1. δ-MoN (P63mc): revTPSS second-order elastic constant C33 766 GPa, second-order elastic constant C44 282 GPa, second-order elastic constant C66 183 GPa
2. siderite (FeCO3) (R-3c): r2SCAN meta-GGA cohesive energy 5.58 eV/atom
3. AlNb2C MAX phase (P6_3/mmc): r2SCAN0 (remark: without LO-TO splitting) ω_max(Γ) 661 cm-1
4. rutile GeO2 (P42/mnm): PET-MAD, Reuss's bound at 300 K, on a structure that the potential relaxed and DFT didn't compression modulus 218 GPa [measured: bulk modulus = 259 GPa (tetragonal)]
5. C15 Al2Gd: vdW-DF3-opt2 compression modulus 78 GPa [measured: bulk modulus = 80 GPa]
6. LuCo3B2 (P6/mmm): DFT (PBEsol) volume 10.3 Å3/atom [measured: volume = 10.77 Å³/atom (diffraction)]
7. Cu2CeSi2 (I4/mmm): PBE+D3 compression modulus 128 GPa [measured: bulk modulus = 125 GPa]
8. δ-VN: PBE0 spin magnetic moment μS on the vanadium atom 1.35 μ_B